At the HSE06 level, KYTe2 in R-3m (on the lattice of KLaTe2) shows a calculated direct gap Eg,dir of 3.011 eV.
According to PBEsol, cesium bismuthide (Cs3Bi) in Fm-3m, cubic has a calculated direct gap Eg,dir of 0.824 eV.
At the PBEsol level, ordered Rb0.25K0.75Cl in Pm-3m, cubic shows a bulk modulus K of 18 GPa. Experimentally, Rb0.25K0.75Cl (alloy, rock salt, Fm-3m) has a bulk modulus of 17.32 GPa (300 K, adiabatic, from single-crystal constants, resonance).
At the PBE+SOC level, TaAl in P-3m1, trigonal shows an average DOS within approximately ±0.2 eV of the Fermi level of 0.605 states/eV per atom and a ⟨vF⟩ of 4.038 10⁵ m/s.
According to PBEsol, B2 MgLa (-2% [001] uniaxial strain) (remark: without LO-TO splitting) has a highest-frequency Γ mode without LO–TO splitting of 205 cm-1.
According to GW (G0W0@PBE), AgNCO in R3m has a calculated band gap Eg of 3.7 eV.
At the LDA level, ScInGaN3 in P3m1 shows a calculated band gap Eg of 1.4 eV.
According to LDA, ordered Sn0.5Si0.5O2 in I-4, tetragonal (using the GeSiO4 cell parameters) has a CBM effective mass of 0.50 m0.
According to r2SCAN, YHg2 in P6/mmm, hexagonal (using the LaHg2 cell parameters) has a calculated band gap Eg of 0.0 eV.
According to PBEsol, NbMo in P21/m, monoclinic has an electron-phonon resistivity at 300 K of 5 μΩ cm.
According to PBEsol, AlB2-type ZrB2 in P6/mmm (at 10 GPa) has an average DOS within approximately ±0.2 eV of the Fermi level of 0.099 states/eV per atom, a shear modulus (VRH average) of 265.8 GPa, a modulus of elasticity (Hill average) of 610.3 GPa, an elastic tensor component C11 of 650.0 GPa, an elastic tensor component C12 of 75.76 GPa and an elastic tensor component C13 of 160.7 GPa. Experimentally, ZrB2 (P6/mmm) at ambient pressure has a shear modulus of 220 GPa (ceramic), a Young's modulus of 500 GPa (ceramic, 298 K, hot-pressed, transverse direction, some anisotropy, pulse-echo) and a C12 of 56.9 GPa (single crystal, 300 K). Experimentally, ZrB2 (hexagonal, P6/mmm) at ambient pressure has a C11 of 568 GPa and a C13 of 121 GPa.
According to PBE0, GeSi3 in P-4m2 (+2.4% biaxial strain in the (110) plane) has a calculated direct gap Eg,dir of 2.072 eV.